Simulation summary

1. rutile SnO2 [P42/mnm], -0.5% biaxial strain in the (001) plane: GGA-PBEsol CBM effective mass 0.18 m_0; vs experiment: unstrained SnO2 (P42/mnm): electron mass 0.3 m_e (density-of-states)
2. ZnSiN<sub>2</sub> [P3m1], +2% biaxial strain in the (0001) plane, other dimensions held: GGA-PBEsol CBM effective mass 0.21 m_0
3. LaOCl [P4/nmm], at 1.5 GPa: PBEsol+D3 CBM effective mass 0.65 m_0
4. BaSb<sub>2</sub>O<sub>6</sub> [P-31m]: r²SCAN CBM effective mass 0.43 m_0
5. Rb<sub>4</sub>IF<sub>3</sub> [Pm-3m]: GGA-PBEsol CBM effective mass 0.47 m_0
6. InAlO<sub>3</sub> [R3m], +2.4% biaxial strain in the (0001) plane, other dimensions held: PW91 CBM effective mass 0.22 m_0
7. Al3P2Sb [I-4m2], -0.8% biaxial strain in the (001) plane: PBE+D3 CBM effective mass 0.35 m_0
8. wurtzite GaP [P6<sub>3</sub>mc]: rSCAN CBM effective mass 0.19 m_0; vs experiment: GaP (F-43m): electron mass 0.25 m_e (n-type, cyclotron mass, B along [100], pulsed-field cyclotron resonance)
9. GaInN2 [P-4m2]: GGA-PBEsol (remark: doubtful: the gap is so narrow that the bands may be inverted) CBM effective mass 0.05 m_0
10. BN [F-43m], +2% biaxial strain in the (110) plane: PBE+D3 CBM effective mass 0.39 m_0
11. NaZnF3 [Pm-3m]: GGA-PBE CBM effective mass 0.46 m_0
12. InAl<sub>2</sub>AsSb<sub>2</sub> [I-4m2]: GGA-PBEsol CBM effective mass 0.04 m_0
13. zinc-blende ZnS [F-43m], +1.5% uniaxial strain along [001]: LDA CBM effective mass 0.17 m_0; vs experiment: unstrained ZnS (F-43m): electron mass 0.2 m_e (infrared cyclotron resonance in pulsed fields)
14. Ga<sub>2</sub>AlP<sub>2</sub>N [I-4m2]: LDA CBM effective mass 0.15 m_0
15. AgNCO [R3m], on the lattice of NaNCO: GGA-PBEsol CBM effective mass 0.68 m_0
16. GaAlP<sub>2</sub> [P-4m2], -1% biaxial strain in the (001) plane: WC CBM effective mass 0.44 m_0
17. hexagonal Li3Sb [P63/mmc]: GLLB-SC CBM effective mass 0.31 m_0
18. diamond (C), +1% biaxial strain in the (001) plane: GGA-PBEsol CBM effective mass 0.40 m_0; vs experiment: unstrained C (diamond, Fd-3m): electron mass 0.386 m_e (single crystal, conductivity, time-resolved cyclotron resonance)
19. Ca<sub>2</sub>ZnN<sub>2</sub> [I4/mmm]: GGA-PBE CBM effective mass 1.22 m_0
20. K<sub>2</sub>PtBr<sub>4</sub> [P4/mmm], +1% biaxial strain in the (001) plane: GGA-PBEsol CBM effective mass 0.70 m_0
21. cubic perovskite KTaO<sub>3</sub>, at 5 GPa: LAK CBM effective mass 0.44 m_0; vs experiment: KTaO3 (perovskite, Pm-3m) at ambient pressure: electron mass 0.8 m_e (density-of-states, Seebeck coefficient)
22. BaSrNBr [P2/m]: GGA-PBEsol (remark: doubtful) CBM effective mass 0.54 m_0
23. NaLi<sub>3</sub>Br<sub>4</sub> [Pm-3m]: GGA-PBE CBM effective mass 0.34 m_0
24. Al3PAs2 [P3m1], -2% biaxial strain in the (10-10) plane: WC CBM effective mass 0.31 m_0
25. rock-salt SrO [Fm-3m], -1% biaxial strain in the (111) plane: PBEsol+D3(BJ) CBM effective mass 0.49 m_0; vs experiment: unstrained SrO (Fm-3m): electron mass 0.77 m_e (polaron, Hall mobility)
26. NaInO2 [R-3m]: PBE+U CBM effective mass 0.22 m_0
27. RbN<sub>3</sub> [P4/mmm], at 12 GPa: GGA-PBEsol CBM effective mass 0.54 m_0
28. K3RbF4 [Pm-3m, cubic]: rSCAN CBM effective mass 0.53 m_0
29. cubic ZnTe, +0.5% biaxial strain in the (001) plane: LDA CBM effective mass 0.08 m_0; vs experiment: unstrained ZnTe (F-43m): electron mass 0.124 m_e (conduction band edge)
30. Ba<sub>4</sub>S<sub>3</sub>O [Pm-3m]: LDA CBM effective mass 0.41 m_0
31. cubic BAs [F-43m], -1.2% biaxial strain in the (001) plane: GGA-PBEsol CBM effective mass 0.29 m_0
32. BeHg<sub>3</sub>S<sub>4</sub> [P-43m]: GGA-PBEsol CBM effective mass 0.08 m_0